First-principles data

| Formula | Symmetry | experiment | Theory | Modulus of rigidity [GPa] | Modulus of elasticity [GPa] |
|---|---|---|---|---|---|
| Bi1 Ga4 In12 P15 | I4̄3m, cubic | - | r²SCAN | 37 | 94 |
| O7 Si2 Y2 | P1̄, triclinic | O7 Si2 Y2 (C2/m): shear modulus 65 GPa; O7 Si2 Y2 (beta (type C), C2/m): Young's modulus 188 GPa (ceramic, 300 K, nanoindentation) | r2SCAN+rVV10 | 55 | 136 |
| Ba2 Ge1 Hf1 O3 Zn1 | P4/nmm, tetragonal | - | r²SCAN | 59 | 147 |
| Chevrel-phase PrMo₆S₈ | - | - | r²SCAN | 48 | 122 |
| Al1 La2 O6 Rh1 | P2₁/c, monoclinic | - | r²SCAN | 80.9 | 213 |
| Cs1 N36 Si18 Ti3 W6 | P6̄m2, hexagonal | - | r²SCAN | 42 | 107 |
| Al1 H1 O2 | R3m, rhombohedral | Al1 H1 O2 (Pmn21): shear modulus 145.2 GPa (single crystal, Brillouin scattering) | r2SCAN+rVV10 | 67 | 172 |
| Al1 Hf1 W8 | P4/m, tetragonal | - | r²SCAN | 119 | 310 |